First-principles data

compound, space group, case, functional, remark, result, measured
orthorhombic AlAuCaSr, #38, "neutral native calcium interstitial, pure-element reservoirs, 24-atom supercell", GGA-PBEsol, doubtful, defect formation enthalpy ΔHf 1.50 eV, -
(110) monoclinic V₂Ga₂O₇ surface, #12, t_film = 9.7 Å, r²SCAN, -, valence band maximum below the vacuum level 4.73 eV, -
(010) Rh2O3(II)-type Ga₂O₃ surface, -, t_film = 10.0 Å, HSE, -, valence band maximum below the vacuum level 7.71 eV, -
orthorhombic Cu₂Tl₂GeTe₄, #42, "neutral germanium antisite on the thallium site, pure-element reservoirs, 36-atom supercell", r²SCAN, -, defect formation enthalpy ΔHf 1.57 eV, -
Al3PO7, R3m, "neutral Al vacancy, 33-atom cell, from the pure elements", r²SCAN, -, defect formation enthalpy ΔHf 13.29 eV, -
(100) tetragonal AuCsH₃ surface, #139, t_film = 6.2 Å, HSEsol, -, E_vac − E_CBM 1.66 eV, -
tetragonal Au₂CaO₄, #88, "sulfur on the oxygen site, on 1 of 16 sublattice sites", r2SCAN+D4, -, theoretical largest spacing between adjacent energy levels near the Fermi level 1.802 eV; theoretical E_gap (HOMO-LUMO) 1.802 eV, -
rhombohedral Ni₃PtO₆, #146, "neutral oxygen vacancy (site 2 of 2), pure-element reservoirs, 40-atom supercell", HSE, doubtful: it includes the strain energy of another functional's geometry, defect formation enthalpy ΔHf 1.99 eV, -
orthorhombic Ni₃MnSr₂Ge₄, #21, "silver on the nickel site (5-fold site), on 1 of 9 sublattice sites", GGA-PBEsol, doubtful: it relaxed to a cell whose proportions differ from the given one's by over 8%, mean density of states in a window of roughly ±0.4 eV centred on EF 0.607 states/eV per atom; electron spin polarization in an energy window around EF 0.42 %; net spin magnetisation per cell 7.419 Bohr magnetons; max. atomic spin moment ms 2.836 Bohr magnetons, -
Nb8Ge, Fmmm, "neutral Ge-on-Nb antisite (next to 2 Ge and 12 Nb), 36-atom cell", r²SCAN, -, mean density of states in a window of roughly ±0.4 eV centred on EF 0.900 states/eV per atom, -
(001) orthorhombic ZrKF₅ surface, #71, t_film = 4.6 Å, HSE, -, surface energy per unit area 0.18 J/m², -
monoclinic BaGe₃Se₄, #6, -, GGA-PBEsol, -, lattice parameter a 4.380 Å; unit-cell edge length b 4.025 Å; c 11.43 Å; density 5.531 g/cm^3; mean nearest-neighbour distance 2.601 Å; mean nearest-neighbour (NN) separation for selenium 2.530 Å, -
tetragonal SnNi₂U₂, #127, -, GGA-PBEsol, -, lattice parameter a 6.665 Å; c 4.031 Å, a = 7.263 Å (X-ray diffraction)
(110) tetragonal PdPt₃Hf₂ surface, #99, t_film = 9.7 Å, r2SCAN+SOC, doubtful: it includes the strain energy of another functional's geometry, surface energy per unit area 1.56 J/m², -
TaCo2, Fd-3m, -, SOGGA, -, mean density of states in a window of roughly ±0.4 eV centred on EF 1.382 states/eV per atom; electron spin polarization in an energy window around EF -11.05 %; max. atomic spin moment ms 0.310 Bohr magnetons, -
hexagonal In₃Pd₂RuMg₃, #189, -, PET-OMat-S (machine-learned potential), -, volume 19.0 Å³/atom, -